Within GGA-PBEsol, CrCoPd2 [P4/mmm, No. 123] (remark: doubtful) is found to have a total magnetic moment per atom of 0.31 μ_B/atom. Fe2CrCSn [P4/mmm, No. 123] ([001] axis strained uniaxially by -1.5%) was studied in r²SCAN, where its total magnetic moment per atom equals 1.26 μ_B/atom. MoAu6Al [P4/mmm] was studied in DFT-LDA (remark: not the ground state), where its total magnetic moment per atom equals 0.11 μ_B/atom. Within SOGGA, DyVO4 [I41/amd] is found to have a total magnetic moment per atom of 0.83 μ_B/atom. Within GGA-PBEsol, La2Rh4CoNiB2 [I4/mmm, No. 139] is found to have a total magnetic moment per atom of 0.05 μ_B/atom. CoS [P63/mmc] (on the lattice of TaS) was studied in r²SCAN, where its total magnetic moment per atom equals 1.33 μ_B/atom. Li3RhO4 [Cmmm, No. 65] (ε_biax = -1% in the (010) plane) was studied in DFT-LDA, where its total magnetic moment per atom equals 0.00 μ_B/atom. CoAgCu3 [R3m, No. 160] was studied in GGA-PBEsol, where its total magnetic moment per atom equals 0.32 μ_B/atom. CaNi4O8 [R-3m, No. 166] ([0001] axis strained uniaxially by -0.5%) was studied in HSE, where its total magnetic moment per atom equals 0.15 μ_B/atom. Within AM05, BaNi2Ti2O7 [I4/mmm, No. 139] (remark: not the ground state) is found to have a total magnetic moment per atom of 0.30 μ_B/atom. L21 Co2MnGa (+4.5% [111] uniaxial strain, lateral dimensions fixed) was studied in MS-PBEl, where its total magnetic moment per atom equals 1.05 μ_B/atom. Experiment gives unstrained Co2MnGa (L21, Fm-3m) a saturation moment per atom of 1.01 μB (spontaneous magnetisation at 4.2 or 5 K). Ti2PdAu [Fm-3m, No. 225] (same cell size and shape as Sc2PdAu) was studied in WC, where its total magnetic moment per atom equals 0.42 μ_B/atom. Co2FeSi [Fm-3m, No. 225] (ε_biax = +2.25% in the (001) plane) was studied in WC, where its total magnetic moment per atom equals 1.31 μ_B/atom. Experiment gives unstrained Co2FeSi (L2_1 Heusler, Fm-3m) a saturation moment per atom of 1.492 μB (5 K, SQUID magnetometry). Mn2Co3Al [Cmmm] (+1.5% biaxial strain in the (100) plane) was studied in r2SCAN+rVV10, where its total magnetic moment per atom equals 1.35 μ_B/atom. NdSeF [Cmme, No. 67] (same cell size and shape as NdTeF) was studied in GGA-PBEsol, where its total magnetic moment per atom equals 0.00 μ_B/atom. Within rev-vdW-DF2+SOC, K2HfRuO6 [Fm-3m, No. 225] is found to have a total magnetic moment per atom of 0.00 μ_B/atom.